First-principles data

Within PET-MAD-S 1.6 (machine-learned potential), Bi2 Ge2 Te5 [Cm] (uniaxial strain ∥ [100]: +2.25%) is found to have a volume of 34 Å³ per atom.

BaNi2As2 [C2/m] (-1% biaxial strain in the (001) plane) was studied in DFT-PBE, where its longest Ba–neighbour distance in the first coordination sphere equals 4.210 Å and its lattice strain Δd/d0 of the (001) planes equals 0.773 %.

ordered Sc0.75In0.25N [C2/m] (C2/m ordering, 42% unlike pairs) was studied in PET-OMat-S (machine-learned potential), where its volume equals 12 Å³ per atom.

Within DFT-PBEsol, cobalt tin fluoride (CoSnF6) [Fm-3m] is found to have a volume of 16 Å³ per atom. In the lab, CoSnF6 (R-3) shows a volume of 13.65 Å³/atom (diffraction).